Calculated properties

Sc3In2N5 (C2/m), (100) surface, 18.6 Å film
functional: DFT-PBEsol
ionization energy: 3.81 eV

tetragonal YSc2InN4 (I4/mmm, #139)
functional: PBE0
calculated widest gap near the Fermi level: 2.342 eV
calculated gap between filled and empty levels: 2.342 eV

(110)-oriented tetragonal ordered Nb0.5Ta0.5C surface (P4/mmm, #123), 11.1 Å thin film
functional: DFT-PBEsol
mean distance to the nearest neighbour: 2.167 Å
distance between the film's outermost nuclei: 9.040 Å
shortest distance between two atoms: 2.089 Å

Sr-122, (101) thin film, around 8 angstroms thick, outermost arsenic swapped out for bismuth
functional: DFT-PBE
mean distance to the nearest neighbour: 2.569 Å
height between the outermost atoms: 7.619 Å
distance from a replaced site to the nearest atom of the rest of the film: 2.608 Å

orthorhombic Sc5In2N7 (Immm, #71), Sn_{In}, 1/4 substitution
functional: PET-OMat-S (machine-learned potential)
substitution energy: 0.48 eV

(11-20)-oriented trigonal ordered AlAs0.5Sb0.5 surface (P3m1, #156), 4.2 Å thin film
functional: DFT-PBE
mean distance to the nearest neighbour: 2.480 Å
distance between the film's outermost nuclei: 2.909 Å
shortest distance between two atoms: 2.424 Å

hexagonal TaNb6N7 (P-6m2, #187)
functional: SevenNet-l3i5 (machine-learned potential)
formation energy: -1.12 eV per atom

Sr6GaN5 (P63/mcm), C substituting for N (3-fold site), 1 in 10
functional: DFT-HSE06
calculated widest gap near the Fermi level: 1.149 eV
calculated gap between filled and empty levels: 1.149 eV
net spin moment of the cell: 1 μB
largest spin moment on one atom: 0.352 μB

tetragonal MnFePtNi9 (P4mm, #99)
functional: DFT-PBE
formation energy: -0.08 eV per atom

tetragonal Ba2CaPbGe4O12 (I4/mmm, #139)
functional: DFT-r2SCAN
remark: doubtful: it includes the strain energy of another functional's geometry
energy of mixing from BaCaGe2O6 and BaPbGe2O6 in the P4/mmm structure: 2.001 meV/atom

(100)-oriented orthorhombic ordered In0.4Al0.6P0.8As0.2 surface (Imm2, #44), 8.0 Å thin film
functional: PET-OMat-S (machine-learned potential)
surface energy: 0.70 J/m²

CaFe2PAs (I4mm), neutral As-on-P antisite, 25-atom cell, from the pure elements
functional: DFT (LDA)
remark: doubtful: it includes the strain energy of another functional's geometry
formation energy: 0.89 eV

rhombohedral BiSbSeTe2 (R3m, #160)
functional: PET-OMat-S+D3(BJ) (machine-learned potential)
bulk modulus: 44 GPa

TaNbN2 (Imm2), (010) surface, 5.7 Å film
functional: DFT (LDA)
mean distance to the nearest neighbour: 2.052 Å
distance between the film's outermost nuclei: 4.124 Å
shortest distance between two atoms: 1.971 Å

(100)-oriented tetragonal BaCu2S2 surface (I4/mmm, #139), 3.9 Å thin film
functional: DFT-PBE
remark: doubtful: it includes the strain energy of another functional's geometry
surface energy: 0.47 J/m²

cotunnite-type calcium hydride (Pnma, #62)
functional: PBEsol+D3(BJ)
calculated smallest direct gap: 3.571 eV

SnSb2Se2Te2 (R3m), sheet, 1 layer
functional: LAK
hole mass (harmonic mean over directions): 0.257 m_e

β-silicon nitride
functional: DFT (LDA)
calculated smallest direct gap: 4.315 eV
measured: Si3N4 (c (cubic), Fd-3m): band gap = 4.8 eV

B20 cobalt monosilicide, Vac_{Si}⁰, 32-atom supercell, Co-rich conditions
functional: SevenNet-0 (machine-learned potential)
formation energy: 0.28 eV

trigonal Ti3Ta3Al2C4 (P3m1, #156), Nb_{Ti} (site 3 of 3), 1/12 substitution
functional: DFT-PBEsol
substitution energy: 0.46 eV

(0001)-oriented alpha-quartz silica surface, 9.1 Å thin film
functional: DFT-PBE
calculated band gap: 3.64 eV
measured: SiO2 (P3221): optical gap = 8.5 eV (the onset of absorption, not the exciton's peak, at 80 K, by optical absorption, on a single crystal)

tetragonal ordered Hf0.5Zr0.5Si0.5Ge0.5O4 (I-4m2, #119)
functional: revPBE
remark: doubtful: it includes the strain energy of another functional's geometry
energy of mixing from HfZrSi2O8 and HfZrGe2O8 in the I-4m2 structure: 7.695 meV/atom

alpha-titanium, Vac_{Ti}⁰, 36-atom supercell, referenced to the pure elements
functional: MACE-MPA-0 (machine-learned potential)
formation energy: 2.25 eV
measured: Ti (P63/mmc): vacancy formation energy = 1.27 eV

(100)-oriented tetragonal ordered Si0.5Ge0.5 surface (I-4m2, #119), slab thickness 7.9 Å, H-passivated
functional: DFT-PBEsol
surface energy relative to the bulk and H2 molecules: 0.266 J/m²